rhombohedral In$_5$P$_2$AsBi$_2$ [R3m] was studied in HISS, where its V/N equals 30.3 A^3/atom.

Within r2SCAN, monoclinic yttrium digermanate [C2/m] (under biaxial strain of -1% in the (001) plane) is found to have a theoretical band-gap energy of 4.83 eV.

rhombohedral gallium sesquioxide [R$\bar{3}$] (under 6 GPa) was studied in r2SCAN+D3(BJ), where its V/N equals 9.8 A^3/atom. Experimentally, Ga2O3 (C2/m) at ambient pressure has a volume of 10.44 Å³/atom (273 K, diffraction).

HfTiInN [P-3m1] was studied in HSE06, where its DOS near E$_F$ (about ±0.2 eV) equals 0.318 states/eV per atom.

Within HSE06, Sc2FeRu [P4/mmm] (remark: doubtful) is found to have a V/N of 17.1 A^3/atom.

Within r2SCAN, GaN [P42/mnm] (at 8 GPa) is found to have a V/N of 11.5 A^3/atom. When GaN (P63mc) at ambient pressure is measured, the volume is 11.52 Å³/atom (diffraction).

monoclinic PbSi$_4$GeC$_4$ [Cm] was studied in r2SCAN, where its V/N equals 13.5 A^3/atom.

AlWCN [P3m1] was studied in PBEsol, where its bulk modulus equals 221 GPa.